Computed values

Al8SeS7 in P3m1 (at 0.5 GPa) was studied in PBE0@PBE, where its theoretical bandgap energy equals 2.66 eV.
Within vdW-DF-cx, WMo3Se8 in P-6m2 is found to have a theoretical bandgap energy of 0.72 eV.
Within PBE0@PBE, GeSi2N4 in #11 (+2.4% uniaxial strain along [001]) is found to have a theoretical bandgap energy of 5.51 eV.
Within HSE06@PBE, SnGeSi14 in #111 (+4.5% uniaxial strain along [001]) is found to have a theoretical bandgap energy of 0.70 eV.
Li5AgCl6 in #164 (-4.5% uniaxial strain along [1-100]) was studied in DFT-PBE, where its theoretical bandgap energy equals 3.38 eV.
Within HSE06@PBE, orthorhombic BaBr2 in Pnma is found to have a theoretical bandgap energy of 5.54 eV.
K2PtH6 in #225 was studied in DFT-PBEsol, where its theoretical bandgap energy equals 3.84 eV.
Ge2BiSbS5 in #160 was studied in PBE0 (remark: doubtful: the step to a band edge, which was taken from another method's bands, may not hold here), where its theoretical bandgap energy equals 0.53 eV.
Within DFT-PBEsol, Si2GeSn in #115 (-2% uniaxial strain along [001]) (remark: doubtful: the gap is so narrow that the bands may be crossed or inverted) is found to have a theoretical bandgap energy of 0.12 eV.
Au3Pd5Sn8 in #6 was studied in r2SCAN+SOC, where its theoretical bandgap energy equals 0.00 eV.
NiCoPt2 in #65 was studied in vdW-DF-cx, where its theoretical bandgap energy equals 0.00 eV.
Y2O3 in #114 was studied in DFT-PBEsol, where its theoretical bandgap energy equals 3.40 eV. In experiments on Y2O3 (cubic, Ia-3), the band gap is 5.6 eV.
Li7NbO6 in #146 was studied in DFT-HSE06, where its theoretical bandgap energy equals 5.25 eV.
Within MS2, Ge2SbGaTe5 in #156 (-0.8% biaxial strain in the (0001) plane) is found to have a theoretical bandgap energy of 0.00 eV.
CsPbF3 in Pm-3m (on the lattice of CsCaF3) was studied in DFT-PBE, where its theoretical bandgap energy equals 1.97 eV.
Within GW (G0W0 from PBE), GeSi3O8 in Cmmm (+1% biaxial strain in the (001) plane) is found to have a theoretical bandgap energy of 6.48 eV.
Within HSEsol, MnSe in #166 (-1% biaxial strain in the (11-20) plane) is found to have a theoretical bandgap energy of 2.10 eV. In experiments on unstrained MnSe (NaCl type, Fm-3m), the band gap is 2.5 eV.
Zr2TiNiSi4 in Pm was studied in DFT-PBEsol, where its theoretical bandgap energy equals 0.00 eV.
Ga5AlAs6 in #21 (-1% biaxial strain in the (001) plane) was studied in HSE06@PBE, where its theoretical bandgap energy equals 1.08 eV.
HfZr3O8 in #71 was studied in DFT-PBEsol, where its theoretical bandgap energy equals 3.44 eV.
tetragonal NaBH4 in #137 was studied in GW (G0W0 from PBE), where its theoretical bandgap energy equals 9.16 eV.
Within B3LYP, CsCdCl3 in #166 (on the lattice of CsMnCl3) is found to have a theoretical bandgap energy of 4.92 eV. Experiment gives unstrained CsCdCl3 (P63/mmc) an optical gap of 4.75 eV (optical absorption).
ScNbCl8 in #3 was studied in DFT-HSE06, where its theoretical bandgap energy equals 2.57 eV.
Within SCAN, BaPd2Bi2 in #123 is found to have a theoretical bandgap energy of 0.00 eV.